compound	space group	case	functional	remark	result	expt.
ordered Sn₀.₅Ge₀.₂₅Si₀.₂₅	P4̄m2	under biaxial strain of -0.5% in the (001) plane	PBE+D3(BJ)	-	cell volume per atom 28.1 Å^3/atom	-
C4 Ge3 Hf1 Si6	R3m	-	LAK	doubtful: it includes the strain energy of another functional's geometry	formation energy from the elements 0.20 eV/atom	-
Ga1 In1 P1 Sb1	P3m1	under biaxial strain of +2% in the (0001) plane	PBEsol	-	mean density of states in a window of roughly ±0.2 eV centred on EF 0.142 states/eV per atom; strain energy 6.524 meV per atom; mean biaxial stress (tension positive) 1.952 GPa; average Fermi velocity 3.199 10⁵ m/s	-
GeSi15	P3m1	+1.2% shear strain between [0001] and [11-20]	CHGNet 0.3.0 (machine-learned potential)	-	strain energy 0.314 meV per atom; stress in shear 0.354 GPa	-
Ge1 Hf1 O7 Y2	Cm	ε_[010] = +0.8%, uniaxial	HSE06@PBE	-	theoretical minimum direct band gap 6.122 eV	-
MgGeO3	C2/m	+3% biaxial strain in the (001) plane	SevenNet-l3i5 (machine-learned potential)	-	cell volume per atom 10.9 Å^3/atom	unstrained MgGeO3 (C2/c): volume 10.88 Å³/atom (293 K, diffraction)
Al1 P1 Sr1	P4/nmm	same cell size and shape as SrSnP	r2SCAN	-	mean nearest-neighbour distance 2.538 Å; mean first-shell distance at the Al site 2.257 Å	-
Bi2 Pb1 Si1	R3m	-	HSE06	-	theoretical bandgap energy 0.00 eV	-
Al2 Ga1 In1 O6	P3̄m1	-	PBE	-	lattice parameter a 3.192 Å; unit-cell edge length c 11.96 Å; D_calc 5.260 g/cc; mean nearest-neighbour distance 1.933 Å; shortest bond length from Ga to its first coordination sphere 2.086 Å; maximum first-shell Ga–neighbour separation r_max 2.086 Å	-
C1 Ge4 Si5	R3m	ε_[11̄00] = +3%, uniaxial	r2SCAN	-	average Poisson strain -0.671 %	-
ZrTi3O8	C222	-1.6% uniaxial strain along [001]	rigid-ion Morse (force field)	-	cell volume per atom 12.1 Å^3/atom	-
C1 K4 Pb1 Te1	R3m	-	PET-OMat-S+D3(BJ) (machine-learned potential)	-	formation energy from the elements 0.07 eV/atom	-